| Formula | Space group | Case | Method | Result | experiment |
|---|---|---|---|---|---|
| anti-ThCr2Si2-type BiGd2O2 | - | - | PBEsol | lattice constant a 3.870 Å; lattice constant c 13.50 Å | a = 3.918 Å (powder) |
| rock-salt SnSe | Fm-3m | - | r²SCAN | lattice constant a 6.000 Å | a = 5.99 Å (NaCl type, 298 K) |
| tetragonal silicon(IV) oxide (SiO2) | I-42d | lead dopant on a silicon site, 1 out of 16 | r²SCAN | lattice constant a 4.981 Å; lattice constant c 7.371 Å; mean distance from the doped site to its 4 nearest neighbours 2.037 Å; change in volume per atom 2.124 % | - |
| In4Ga3As2Sb5 | P1 | - | PBEsol | lattice constant a 3.998 Å; lattice constant b 9.056 Å; lattice constant c 10.30 Å | - |
| tetragonal NiMgP | P4/nmm | - | r²SCAN | lattice constant a 3.777 Å; lattice constant c 5.877 Å | - |
| C14 Fe2Hf | - | scandium dopant on a hafnium site, 1 out of 12 | PBEsol | lattice constant a 4.861 Å; lattice constant c 7.921 Å; mean distance from the doped site to its 16 nearest neighbours 2.878 Å; change in volume per atom -0.028 % | - |
| LaZnSi | P63/mmc | Ge substituting for Si, 1 in 12 | r²SCAN | lattice constant a 4.218 Å; lattice constant c 17.64 Å; mean distance from the doped site to its 3 nearest neighbours 2.478 Å; change in volume per atom 0.206 % | - |
| lacunar spinel AlMo4S8 | F-43m | tungsten dopant on a molybdenum site, 1 out of 8 | PBEsol | lattice constant a 9.663 Å; mean distance from the doped site to its 9 nearest neighbours 2.567 Å; change in volume per atom 0.037 % | - |
| monoclinic potassium hexabromotellurate(IV) (K2TeBr6) | P21/c | sulfur dopant on a bromine site (site 2 of 3), 1 out of 24 | HSE06 | lattice constant a 7.608 Å; lattice constant b 8.030 Å; lattice constant c 13.05 Å; mean distance from the doped site to its nearest neighbour 2.280 Å; change in volume per atom -1.464 % | - |
| trigonal GaBAs2 | P3m1 | - | r²SCAN | lattice constant a 3.697 Å; lattice constant c 18.35 Å | - |
| orthorhombic CuRb2Br3 | Pnma | - | r²SCAN | lattice constant a 13.17 Å; lattice constant b 4.399 Å; lattice constant c 13.65 Å | - |
| rhombohedral Zr2BiNaO6 | R3 | antimony dopant on a bismuth site, 1 out of 4 | HSE06 | lattice constant a 5.732 Å; lattice constant c 14.43 Å; mean distance from the doped site to its 6 nearest neighbours 2.332 Å; change in volume per atom 0.401 % | - |
| monoclinic Sc4AsSbBi2 | P2/m | - | r²SCAN | lattice constant a 7.152 Å; lattice constant b 4.112 Å; lattice constant c 7.192 Å | - |
| Pd2Te | - | (001) film, about 12 Å thick | PBEsol | lattice constant a 3.547 Å; mean distance to the nearest neighbour 2.691 Å; height between the outermost atoms 10.60 Å | - |
| tetragonal Al4Fe5W | P4/mmm | - | PBEsol | lattice constant a 2.876 Å; lattice constant c 14.27 Å; density 8.037 g/cm³; mean distance to the nearest neighbour 2.470 Å; shortest distance between two atoms 2.448 Å | - |
| Mg2Ga2S2Se3 | P-3m1 | - | r2SCAN+D3(BJ) | lattice constant a 3.813 Å; lattice constant c 15.65 Å; density 4.122 g/cm³; mean distance to the nearest neighbour 2.386 Å; mean spacing of the layers 15.65 Å | - |